DFT results

1. KNbO2F2 (Cmc2_1): r²SCAN+rVV10 mean atomic volume 15.4 Å^3/atom
2. alpha-NaAlO2 (R-3m): r2SCAN mean atomic volume 9.4 Å^3/atom
3. NaAuTe (P6_3/mmc): r²SCAN+rVV10 mean atomic volume 25.7 Å^3/atom [experimental value: volume 25.54 Å³/atom (diffraction)]
4. ScZr2S4 (P2/m): r2SCAN mean atomic volume 19.7 Å^3/atom
5. LiZr2S4 (Fd-3m): r2SCAN mean atomic volume 21.3 Å^3/atom
6. RbBa3Bi4O12 (R32): r2SCAN mean atomic volume 16.2 Å^3/atom
7. RaAuH2 (Cmcm): r2SCAN mean atomic volume 19.3 Å^3/atom
8. Pd5Tl3Se2 (I4/mmm): r²SCAN+rVV10 mean atomic volume 20.3 Å^3/atom
9. La8Pt7 (R-3), no spin: r2SCAN mean atomic volume 27.5 Å^3/atom
10. Pd2CuIn (I4/mmm): r2SCAN mean atomic volume 15.2 Å^3/atom
11. SnClF (P212121): r²SCAN+rVV10 mean atomic volume 21.1 Å^3/atom [experimental value: SnClF (Pnma): volume 22.59 Å³/atom (diffraction)]
12. MgPd2Sn2 (Pmmn): r2SCAN mean atomic volume 19.7 Å^3/atom
13. Li5Pt2 (Ibam): r²SCAN+rVV10 mean atomic volume 14.5 Å^3/atom
14. CdIn2Sn2 (P-3m1): r²SCAN+rVV10 mean atomic volume 25.5 Å^3/atom
15. Cs2CaSnH6 (Amm2): r2SCAN mean atomic volume 20.1 Å^3/atom
16. HoTaB4 (P6/mmm): r2SCAN mean atomic volume 10.2 Å^3/atom
17. ThCBr (C2/m): r²SCAN+rVV10 mean atomic volume 23.5 Å^3/atom
18. SbAsI3Br3 (R3): r²SCAN+rVV10 mean atomic volume 37.3 Å^3/atom
19. AlGeTe3 (P-31m): r²SCAN+D4 mean atomic volume 30.1 Å^3/atom
20. Ge2SeBr2 (Pmn21): r²SCAN+rVV10 mean atomic volume 27.9 Å^3/atom
21. IrReAs2Te2 (P-1): r²SCAN+rVV10 mean atomic volume 20.2 Å^3/atom
22. Sn2SF2 (C2/m): rev-vdW-DF2 mean atomic volume 20.8 Å^3/atom
23. Sn2(BF4)Cl3 (P31m): r²SCAN+rVV10 mean atomic volume 18.6 Å^3/atom
24. La2ThO5 (R-3m): r2SCAN mean atomic volume 15.8 Å^3/atom